DFT results

[HISS] C8H10Sb2 (P2_1/c): conduction-band effective mass = 0.59 mₑ
[vdW-DF-C09] V2Si (I4/mmm): volume = 12.9 Å³/atom
[PBEsol+DMFT] VH4 (Cccm): highest long-lived on-site d-electron moment in the paramagnetic (PM) phase = 0.456 μB, largest instantaneous d-shell magnetic moment = 1.864 μB, mass enhancement m*/m = 1.572
[mBEEF] XeF2 (xenon difluoride) (I4/mmm), -0.75% uniaxial strain along [001]: calculated bandgap energy = 3.71 eV
[r2SCAN] RbRhS2 (R3m): bulk modulus K = 71 GPa
[PBEsol] RbIBr6 (R-3m) (remark: doubtful: two programs disagree under PBEsol): R(589 nm) = 63.57 %, k (589 nm) = 2.765
[GLLB-SC] monoclinic gallium(III) selenide, +1.8% shear strain between [100] and [010]: conduction-band effective mass = 0.18 mₑ
[PBEsol] BaLaS2F (P4/nmm): volume = 25.1 Å³/atom
[PBEsol] SrPbW2Se8 (I-4): volume = 28.3 Å³/atom
[vdW-DF3-opt2] Ta2O5 (C2/m): calculated minimum direct band gap = 3.455 eV; vs expt.: Ta2O5 (Amm2): band gap 4.0 eV (powder, diffuse reflectance)
[r2SCAN+D3(BJ)] HfSnMo2O10 (P-1): calculated bandgap energy = 3.11 eV
[r2SCAN+D3(BJ)] ZrSnS2Se2 (P3m1), -2.4% biaxial strain in the (0001) plane: harmonic mean of the directional hole effective masses = 0.323 mₑ, E(ε) − E(0) = 14.29 meV per atom, avg. in-plane stress (+ = tension) = -4.022 GPa